Calculated properties

Formula  Symmetry  System  lab value  Theory  Result
Co<sub>2</sub>CdP<sub>2</sub>  I4/mmm, No. 139  (100) biaxial strain, ε = +1.5%  -  vdW-DF3-opt1  density of states within about 0.2 eV of the Fermi energy 0.645 states/eV per atom; energy relative to the unstrained structure 4.034 meV atom⁻¹; half-trace of the in-plane stress tensor (compression negative) 3.433 GPa
NiPt  R-3m, No. 166  lattice fixed to that of CuNi  unstrained Ni0.5Pt0.5 (alloy, Fm-3m): ordered moment 0.28 μB (for Ni, magnetic diffuse neutron scattering)  hybrid DFT (HSE06)  density of states within about 0.2 eV of the Fermi energy 0.206 states/eV per atom; DOS spin polarization near E<sub>F</sub> 19.29 %; maximum local spin moment 1.136 Bohr magnetons
NiTiSi  P-62m, No. 189  -  -  DFT (PBEsol)  density of states within about 0.2 eV of the Fermi energy 0.643 states/eV per atom; isotropic shear modulus μ (Hill approximation) 105.8 GPa; E<sub>Hill</sub> 267.3 GPa; elastic stiffness constant C<sub>11</sub> 306.2 GPa; elastic stiffness constant C<sub>12</sub> 121.4 GPa; elastic stiffness constant C<sub>13</sub> 134.5 GPa
TiYGe  P4/nmm, No. 129  lattice fixed to that of YZrGe  -  r2SCAN+SOC  density of states within about 0.2 eV of the Fermi energy 0.961 states/eV per atom
InGeSb<sub>2</sub>  R-3m, No. 166  -  -  DFT (r2SCAN)  density of states within about 0.2 eV of the Fermi energy 0.497 states/eV per atom; mean Fermi speed 9.856 10⁵ m/s
SnHfSe<sub>2</sub>Te<sub>2</sub>  P-3m1, No. 164  under uniaxial strain of -2.4% in the [0001] direction  -  DFT (LDA)  density of states within about 0.2 eV of the Fermi energy 0.186 states/eV per atom
B20 NiSi  P213  -1% biaxial strain in the (001) plane  -  DFT (r2SCAN)  density of states within about 0.2 eV of the Fermi energy 0.303 states/eV per atom; energy relative to the unstrained structure 1.256 meV atom⁻¹; half-trace of the in-plane stress tensor (compression negative) -1.571 GPa
WZrSe<sub>4</sub>  P2/m, No. 10  -  -  r2SCAN+rVV10  density of states within about 0.2 eV of the Fermi energy 0.524 states/eV per atom; isotropic shear modulus μ (Hill approximation) 29.16 GPa; E<sub>Hill</sub> 70.51 GPa; Poisson's ratio (Voigt–Reuss–Hill average) 0.209
eta-Sn<sub>4</sub>Au  Ccce, No. 68  (001) biaxial strain, ε = -0.8%  -  r2SCAN+D3(BJ)  density of states within about 0.2 eV of the Fermi energy 0.392 states/eV per atom; energy relative to the unstrained structure 1.227 meV atom⁻¹; half-trace of the in-plane stress tensor (compression negative) -0.970 GPa
GaPt<sub>5</sub>P  P4/mmm, No. 123  -  -  r2SCAN+SOC  density of states within about 0.2 eV of the Fermi energy 0.155 states/eV per atom
TiMnTe4  P-3m1  at 1.5 GPa  -  rVV10  density of states within about 0.2 eV of the Fermi energy 0.606 states/eV per atom; DOS spin polarization near E<sub>F</sub> -20.24 %; maximum local spin moment 2.924 Bohr magnetons
MoZr<sub>3</sub>  Cmmm, No. 65  -  -  DFT (r2SCAN)  density of states within about 0.2 eV of the Fermi energy 1.175 states/eV per atom